Computed values

## ordered Sc₂Se₀.₅S₂.₅ [C2/m]
r²SCAN results
magnetic moment: 0.00 μB per atom

## Mg(SH)I [P63mc]
r2SCAN+rVV10 results
calculated least direct gap: 4.04 eV

## Sc5GaS4 [I4/m], (001) surface
r²SCAN results
surface energy: 0.72 J/m²

## ZnGa10O16 [R3m]
r²SCAN results
magnetic moment: 0.00 μB per atom

## Nb₃GaN [Cmcm]
r²SCAN results
calculated band gap: 0.00 eV

## ZrRu₃C [Pm-3m]
r²SCAN results
magnetic moment: 0.00 μB per atom

## Sr₂InTaO₆ [I4/m]
DD-r2SCANH with spin-orbit coupling results
calculated band gap: 6.98 eV
observed: Sr2InTaO6 (P21/c): band gap 3.84 eV (powder, diffuse reflectance)

## Zn2SiO4 [R-3]
r²SCAN results
formation energy: -2.26 eV per atom
observed: formation enthalpy -1643 kJ/mol (298 K, Kubaschewski's thermochemical tables)

## La6FeSn2 [Fm-3m]
r2SCAN, quasi-harmonic to first order results
mean linear thermal expansion at 300 K by r2SCAN: 14.5 10⁻⁶/K
mean linear thermal expansion from 300 to 1000 K by r2SCAN: 14.8 10⁻⁶/K
mean Grüneisen parameter at 300 K by r2SCAN: 1.31
thermal pressure coefficient at 300 K by r2SCAN: 1.76 MPa/K

## SrCa₂Ag [Cmcm]
r²SCAN results
root-mean-square Fermi velocity: 4.17 10⁵ m/s
plasma frequency along a: 3.23 eV
plasma frequency along b: 3.03 eV
plasma frequency along c: 3.52 eV

## Ti3Ru4Si [R-3m]
r²SCAN results
formation energy: -0.89 eV per atom

## Sr₄Cu₃Si [P-6m2]
r2SCAN+rVV10 results
volume: 30.9 Å³ per atom

## KSn [I4₁/acd]
perturbation theory (r2SCAN) results
electronic permittivity, as AMSET was given it: 8.8

## Na₆Cu₉(PO₄)₈ [P-1]
r2SCAN+U results
remark: the magnetic order is undecided
magnetic moment: 0.02 μB per atom

## KZrF₅ [P-1]
PBE0 results
formation energy: -3.72 eV per atom

## Bi₃(TeO₆)(BO₃) [P6₃]
HSE results
magnetic moment: 0.00 μB per atom

## Sr₂IrAl [R3m]
rev-vdW-DF2 results
density: 5.10 g/cm³
energy above competing phases: 21 meV/atom
states at Fermi level: 0.65 per eV per atom

## Mn₅PdS₈ [C2/m], temperature: 300
r²SCAN results
remark: without scattering by electrons or spins; metallic, and in good metals electrons carry most of the heat; the lattice part leaves out scattering by electrons, so may be too high
lattice thermal conductivity in its best direction at 300 K by the Boltzmann equation in r2SCAN: 6.40 W/(m K)
mean lattice thermal conductivity with one isotope of each element at 300 K by the Boltzmann equation in r2SCAN: 5.88 W/(m K)
lattice thermal conductivity along a at 300 K by the Boltzmann equation in r2SCAN: 5.55 W/(m K)
lattice thermal conductivity along b at 300 K by the Boltzmann equation in r2SCAN: 5.64 W/(m K)
lattice thermal conductivity along c at 300 K by the Boltzmann equation in r2SCAN: 6.03 W/(m K)

## ordered CuIn₀.₅Al₀.₅SeS [P1]
HSEsol results
magnetic moment: 0.00 μB per atom

## α-SrTa₂O₆, temperature: 300, mass of: Sr, mass: 20.0
Boltzmann equation in r2SCAN, with Sr's mass set to 20 results
share of the lattice thermal conductivity that is tunnelling between modes at 300 K by the Boltzmann equation in r2SCAN, with one element's mass changed: 8.95 %
share of the heat-carrying phonons' scattering that is by four-phonon collisions at 300 K by the Boltzmann equation in r2SCAN, with one element's mass changed: 5.5 %
free path beyond which half of the heat is carried at 300 K by the Boltzmann equation in r2SCAN, with one element's mass changed: 22.3 nm
lattice thermal conductivity along a at 300 K by the Boltzmann equation in r2SCAN, with one element's mass changed: 4.31 W/(m K)
lattice thermal conductivity along b at 300 K by the Boltzmann equation in r2SCAN, with one element's mass changed: 10.62 W/(m K)
lattice thermal conductivity along c at 300 K by the Boltzmann equation in r2SCAN, with one element's mass changed: 3.79 W/(m K)

## Ca₃N [P-3m1]
r2SCAN+rVV10 results
density: 2.02 g/cm³
energy above competing phases: 35 meV/atom
cohesive energy: 3.52 eV/atom
states at Fermi level: 0.41 per eV per atom

## MnPd₄ [Cmmm]
r²SCAN results
mean linear thermal expansion at 300 K in the full quasi-harmonic approximation by r2SCAN: 14.0 10⁻⁶/K
share of the positive part of the expansion at 300 K that modes with a negative Grüneisen parameter cancel, by r2SCAN: 0.00 %

## Sc₁₂Ni₅Al [Immm]
GGA-PBEsol results
phonon-limited resistivity at 300 K along the best direction: 132.92 μΩ cm
ratio of the highest to the lowest resistivity by direction: 1.79
phonon-limited resistivity at 77 K by Ziman's formula: 28.83 μΩ cm
rise of the phonon-limited resistivity with temperature at 300 K: 0.359 % per K
Drude lifetime of the electrons at 300 K: 8.1 fs
plasma energy in PBEsol: 1.86 eV

## ScAl₂CON [R-3m]
rev-vdW-DF2 results
volume: 11.2 Å³ per atom